Computed values

Formula, Symmetry, System, Theory, Result, experiment
FePO4, "Imma, No. 74", -, r2SCAN+U, largest atomic magnetic moment 4.06 Bohr magnetons; magnetization 0.00 T; FM stabilisation energy against the most favourable competing order -37 meV per magnetic atom, "FePO4 (Pnma): ordered moment = 4.15 μB (for Fe, at 2 K, by neutron diffraction, on a powder)"
Ca4TeSe3, "R3m, No. 160", -, r2SCAN+rVV10, atomic volume 36.8 Å3/atom, -
Mg4Te3Se, "P-4m2, No. 115", temperature: 300, Boltzmann equation in the hybrid HSE06, "mean phonon thermal conductivity at 300 K from Boltzmann transport with the HSE06 hybrid functional 11.30 W/(m·K); LTC in the most thermally resistive direction at 300 K from the phonon Boltzmann equation at the HSE06 level 9.97 W/(m·K); lattice thermal conductivity anisotropy ratio κ_max/κ_min at 300 K (BTE, HSE06) 1.20; avg. phonon linewidth/frequency (300 K, BTE, HSE06) 0.78 %; coherence (tunnelling) conductivity normalised to total κL at 300 K (HSE06 + BTE) 0.58 %", -
AuCu3-type YSn3, -, -, "the bands' velocities (r2SCAN, with PBEsol's spin-orbit correction)", "unscreened free-carrier plasma energy (r2SCAN meta-GGA, any SOC correction included) 7.20 eV", -
vysotskite (PdS), "P42/m, No. 84", -, r2SCAN, "a-axis lattice thermal conductivity at 300 K (r2SCAN, phonon BTE) 23.61 W/(m·K); r2SCAN lattice thermal conductivity κL in the b direction at 300 K from the phonon Boltzmann equation 23.61 W/(m·K); lattice thermal conductivity κL in the c direction at 300 K from the phonon BTE with the r2SCAN functional 18.15 W/(m·K); MFP below which phonons contribute 50% of κ_lat at 300 K (r²SCAN, BTE) 151.0 nm; κL (avg., isotopically pure, 300 K, r2SCAN-BTE) 23.87 W/(m·K); four-phonon contribution to the total scattering rate of heat-carrying phonons at 300 K (BTE, r2SCAN) 13.6 %", -
MgZn7O8, "P3m1, No. 156", -, "r2SCAN+rVV10, an upper bound", ferroelectric double-well depth 42.8 meV per atom; polarisation switching energy barrier Eb 44.1 meV per atom, -
Be3Si9B36C, "R3m, No. 160", -, r2SCAN, hydrostatic piezoelectric coefficient dh 0.9 pC/N; minimum principal converse piezoelectric coefficient d with the field along the polar axis 0.3 pC/N; maximum shear-mode piezoelectric charge coefficient 1.5 pC/N; k²_max (thickness-shear mode) 0.2 %, -
CaZrO3, R3c, -, r2SCAN, "a-axis lattice thermal conductivity at 600 K (r2SCAN, phonon BTE) 4.47 W/(m·K); r2SCAN lattice thermal conductivity κL in the b direction at 600 K from the phonon Boltzmann equation 4.47 W/(m·K); lattice thermal conductivity κL in the c direction at 600 K from the phonon BTE with the r2SCAN functional 4.19 W/(m·K); MFP below which phonons contribute 50% of κ_lat at 600 K (r²SCAN, BTE) 18.6 nm; κL (avg., isotopically pure, 600 K, r2SCAN-BTE) 4.39 W/(m·K); four-phonon contribution to the total scattering rate of heat-carrying phonons at 600 K (BTE, r2SCAN) 8.8 %", -
Cu6ZnAl3, "P3m1, No. 156", -, r2SCAN, B0 111 GPa, -
Ca, Im-3m, -, r2SCAN, net magnetization 0.00 μB/atom, -
BaCaMgP2, Cmc21, -, HSE06, atomic volume 26.5 Å3/atom, -
ZnPdF6, "R-3, No. 148", -, r2SCAN, B0 42 GPa, -
W2Fe21B6, Fm-3m, -, r2SCAN, density ρ 8.81 g/cm^3; energy relative to competing phases 53 meV per atom; atomization energy per atom 5.32 eV/atom; electronic DOS g(EF) 0.43 per eV per atom, -
TiFeSb, F-43m, (210) surface, r2SCAN+rVV10, surface energy γ 1.87 J/m², -
La5Mo2O12, "C2, No. 5", -, r2SCAN+U, density ρ 6.07 g/cm^3; energy relative to competing phases -3 meV per atom, -
SrCu2O2, "I41/amd, No. 141", -, HSE06, computed bandgap 3.23 eV, "band gap = 3.3 eV (tetragonal, direct)"
Y4Se7, "P-42m, No. 111", (001) slab, r2SCAN+rVV10, surface energy γ 0.61 J/m², -
NdSb2, "Cmce, No. 64", (100) slab, r2SCAN+rVV10, electron work function 4.33 eV, -
Li5TaO5, "C2/m, No. 12", "temperature: 300, mass of: Li, mass: 1.0", "Boltzmann equation in r2SCAN, with Li's mass set to 1", "share of κ_lat due to interband phonon tunnelling at 300 K (r2SCAN, Boltzmann equation, mass substitution on one element) 3.93 %; relative weight of four-phonon processes in the scattering of heat-conducting phonons at 300 K after changing the mass of one atomic species (r2SCAN Boltzmann transport) 15.2 %; mean free path Λ50 at which the normalized cumulative κ_lat reaches 0.5 (r²SCAN BTE, one element's mass modified, T = 300 K) 48.7 nm; κph,a (300 K, r2SCAN BTE, modified mass for one atomic species) 7.09 W/(m·K); phonon thermal conductivity along the b axis at T = 300 K from r²SCAN Boltzmann transport calculations with the mass of one atomic species modified 16.80 W/(m·K); κL along c at 300 K (r2SCAN BTE, mass of one atomic species changed) 7.46 W/(m·K)", -
NaLi3Sr2Cd12, "P-6m2, No. 187", -, r2SCAN, modulus of elasticity in shear 20 GPa; Young's modulus E 51 GPa, -
stannite Cu2CdSiTe4, I-42m, -, r2SCAN, density ρ 5.77 g/cm^3; energy relative to competing phases 10 meV per atom; atomization energy per atom 3.06 eV/atom, "density = 5.8811 g/cm³ (tetragonal, calculated from X-ray cell)"
Ti5TaN6, "C2/m, No. 12", pair: Ta Ti, a learned potential, "minimum MLIP antisite pair formation energy (cells relaxed with the MLIP, not with DFT) 0.08 eV; lowest alternative site-ordering energy with the crystal as zero, by MLIP on cells optimised with the MLIP and not DFT (smallest cells, or any cell when clearly below zero) 1 meV per atom", -
HgCd4Te5, R3m, -, r2SCAN+rVV10, formation energy from the elements -0.44 eV/atom, -
Bi6SeO12, "R-3, No. 148", -, r2SCAN, B0 77 GPa, -
Pb7Zr3O20, Cmmm, -, HSE06, "computed smallest direct band-gap energy Eg,dir 1.93 eV; bandgap calculated with spin–orbit coupling (SOC) 1.96 eV", -
Fe7Ni2, "P-3m1, No. 164", (10-16) slab, r2SCAN, electron work function 4.20 eV, -
Hg3GeO4, "P1, No. 1", -, r2SCANh, ε(0) 9.3, -
Sr2RuN2, "I4/mmm, No. 139", -, r2SCAN, atomic volume 19.2 Å3/atom, -
BiRe2O6, "C2/c, No. 15", (110) slab, r2SCAN, surface energy γ 1.43 J/m², -
Zr3ON, "R-3, No. 148", (10-14) slab, r2SCAN, electron work function 2.86 eV, -
SrMg2P2, P-3m1, -, r2SCAN, atomic volume 23.2 Å3/atom, -
SrPbO2, "P21/c, No. 14", (21-1) slab, r2SCAN, surface energy γ 0.36 J/m², -